DFT results

Formula; Symmetry; Case; Theory; Remark; Result; experiment
HfIrPtAu; #47; -; vdW-DF3-opt1; -; calculated band gap 0.00 eV; -
Ti2Ge5C7; R3m; -2.4% biaxial strain in the (0001) plane; r2SCAN meta-GGA; -; "lattice constant a 3.182 Å; lattice constant c 56.75 Å; density 5.436 g/cm³; mean distance to the nearest neighbour 1.962 Å; shortest distance from C to its first shell of neighbours 1.951 Å; longest distance from C to its first shell of neighbours 2.070 Å"; -
Na₂MnSnI₆; #146; -; HISS; -; mean electron effective mass 0.63 m_e; -
Y₃ScS₆; #8; -; HSE06+D3(BJ); doubtful; mean electron effective mass 0.49 m_e; -
ScSbF₆; #12; -; DFT (PBEsol); -; formation energy -3.08 eV/atom; -
AlBiCl₆; #149; -; DFT-LDA; -; calculated smallest direct gap 3.562 eV; -
Sr2PbO4-type dicadmium stannate; -; applied [001]–[010] shear of +1.2%; HSE06 hybrid DFT; -; lowest optical phonon at the zone centre (negative if imaginary) 76.77 cm⁻¹; -
Mg₂HgZn₂Te₅; #160; -; PET-OMAD-S (machine-learned potential); -; bulk modulus 40 GPa; -
RbAgSe; #129; -; HSE06 hybrid DFT; -; "density 5.273 g/cm³; mean distance to the nearest neighbour 3.033 Å; lattice constant a 4.654 Å; lattice constant c 7.919 Å; mean distance from the Ag site to its 4 nearest neighbours 2.815 Å"; -
NaScSeTe; #160; -; vdW-DF-C09; -; bulk modulus 42 GPa; -
LaYGa₂Si₂; #164; with the lattice vectors of LaYGa₂Al₂; HSEsol; -; calculated band gap 0.00 eV; -
silver zinc phosphate; #82; -; r²SCAN+D3(BJ); -; volume 14.0 Å³/atom; AgZnPO4 (P21/c): volume = 14.08 Å³/atom (296 K, diffraction)
NbMo; #221; -; HSE06 hybrid DFT; doubtful: it includes the strain energy of another functional's geometry; formation energy -0.15 eV/atom; -
AuPd2Sn; P3m1; on the lattice of AuAg2Sn; r2SCAN meta-GGA; -; "resistivity times mean free path, ρλ (in the basal plane) 10.16 10⁻¹⁶ Ω m²; resistivity times mean free path, ρλ (along c) 19.33 10⁻¹⁶ Ω m²"; -
VMo; #65; with the lattice vectors of VAl; HSE06 hybrid DFT; -; calculated band gap 0.00 eV; -
BaSi₄O₉; #5; with the lattice vectors of PbSi₄O₉; vdW-DF2; -; calculated band gap 4.33 eV; -